DFT results

LaV2Al20 [Fd-3m] was studied in RPBE, where its formation energy equals -0.21 eV per atom. cubic barium difluoride [Fm3̄m] was studied in LAK, where its formation energy equals -4.28 eV per atom. Experiment gives BaF2 (Fm-3m) a formation enthalpy of -1207.1 kJ/mol (298 K). Within DFT-PBE, Rb₄Ge(P₂Se₆)₂ [Pca2₁] is found to have a formation energy of -0.56 eV per atom. Within vdW-DF2, Heusler Co₂MnGe is found to have a formation energy of -0.08 eV per atom. When it is measured, the formation enthalpy is -126.4 kJ/mol (powder, 298 K, high-temperature direct synthesis calorimetry). Within vdW-DF-cx, potassium enneahydridorhenate [P6̄2m] is found to have a formation energy of -0.27 eV per atom. KSi₂P₃ [C2/c] was studied in DFT-HSE06, where its formation energy equals -0.41 eV per atom. Within rVV10, barium copper sulfide fluoride [P4/nmm] is found to have a formation energy of -2.16 eV per atom. Na₂In₂SiS₆ [Cc] was studied in r2SCAN0, where its formation energy equals -1.09 eV per atom. Within PET-OMATPES (a learned potential that was trained on r2SCAN), at its own relaxed structure and not DFT's, vaesite (nickel disulphide) is found to have a formation energy of -0.40 eV per atom. As measured, it has a formation enthalpy of -131.4 kJ/mol (298 K). Tl2SeO4 [Pnma] was studied in revPBE (remark: it relaxed far from the starting structure), where its formation energy equals -0.77 eV per atom. When Tl2SeO4 (Pnma) is measured, the formation enthalpy is -151 kcal/mol (298 K). 2H-aluminium nitride was studied in r2SCAN-L, where its formation energy equals -1.55 eV per atom. Measurements on AlN (P63mc) find a formation enthalpy of -318.6 kJ/mol (298 K). Within r2SCAN+D3, rock-salt YbS [Fm-3m] is found to have a formation energy of -2.52 eV per atom. In the lab, it shows a formation enthalpy of -97.9 kcal/mol (298 K). Within BEEF-vdW, BeAlSiO₄(OH) [P2₁/c] is found to have a formation energy of -2.55 eV per atom. In experiments on it, the formation enthalpy is -2533 kJ/mol (euclase, 298 K). Within r2SCAN0, caesium silver indium chloride double perovskite is found to have a formation energy of -1.73 eV per atom. manganese germanium phosphide chalcopyrite was studied in r2SCAN+D3 (remark: D3 may have made this false), where its formation energy equals -0.29 eV per atom. Within BLYP, Be4B [P4/nmm] is found to have a formation energy of -0.07 eV per atom. As measured, it has a formation enthalpy of -18.8 kcal/mol (298 K).